| formula | symmetry | case | experiment | theory | remark | result |
|---|---|---|---|---|---|---|
| Ba2GdInSe5 | Cmc21 | - | - | BLYP | - | Gd spin moment 6.88 μ_B |
| vanadium | Im-3m | - | bulk modulus = 157 GPa (bcc, 298 K) | PBEsol, Reuss's bound at 300 K, on the crystal relaxed again in that | - | bulk modulus B0 191 GPa |
| B2 ScRh | - | - | a = 3.204 Å (CsCl type) | DFT-PBEsol | - | cell parameter a 3.185 angstrom |
| MnAl2O4 spinel | Fd-3m | - | - | vdW-DF2 | in its own antiferromagnetic order | total magnetic moment per atom 0.00 μ_B/atom |
| Co3O4 | Fd-3m | - | shear modulus = 83.7 GPa (polycrystal, 295 K, resonant ultrasound spectroscopy), Young's modulus = 219 GPa (polycrystal, 295 K, resonant ultrasound spectroscopy), Poisson's ratio = 0.308 (polycrystal, 295 K, resonant ultrasound spectroscopy) | BEEF-vdW | - | effective isotropic shear modulus μ 80.5 GPa; polycrystalline Young's modulus E 212 GPa; ν_iso 0.317; second-order elastic constant C11 280 GPa; second-order elastic constant C12 149 GPa; second-order elastic constant C13 149 GPa |
| orthorhombic dicalcium germanide | - | r2SCAN-optimized structure | - | G0W0 from PBE | - | calculated minimum direct band gap 0.85 eV |
| Ti3O5(OH)2 | C2/m | - | volume = 11.31 Å³/atom (300 K, diffraction) | vdW-DF3-opt2 | - | cell volume per atom 11.6 Å³/atom |
| B2 LuPd | - | - | volume = 19.91 Å³/atom (diffraction) | r2SCAN+D4 | - | cell volume per atom 19.8 Å³/atom |
| barium zinc oxysulfide | Cmcm | - | volume = 19.47 Å³/atom (240 K, diffraction) | LAK | - | cell volume per atom 20.3 Å³/atom |
| zinc blende silicon carbide | - | - | bulk modulus = 225 GPa (cubic) | revPBE+D3 | - | bulk modulus B0 225 GPa |
| Nd2Te3 | Pnma | - | Nd2Te3 (phase not stated): formation enthalpy = -190 kcal/mol (298 K) | r2SCAN+D4 | - | heat of formation -1.75 eV/atom |
| Cs₃Bi₂I₆Cl₃ | P-3m1 | - | - | DFT-PBE | - | cell volume per atom 45.5 Å³/atom |
| sigma-Ta₂Al | P4₂/mnm | - | a = 9.828, c = 5.232 Å (Nb2Al type) | rVV10 | - | cell parameter a 9.976 angstrom; c 5.244 angstrom |
| Zn2PN3 | Cmc21 | - | band gap = 4.2 eV (powder, N K-edge X-ray emission and absorption spectroscopy) | RPBE | - | calculated bandgap energy 2.36 eV |
| B2 IrAl | - | - | a = 2.983 Å (powder) | vdW-DF-cx | - | cell parameter a 2.996 angstrom |
| YIG | Ia-3d | - | bulk modulus = 163.97 GPa (garnet, cubic, 293 K, adiabatic, from single-crystal elastic constants, ultrasonic pulse) | DFT-r2SCAN | - | bulk modulus B0 168 GPa |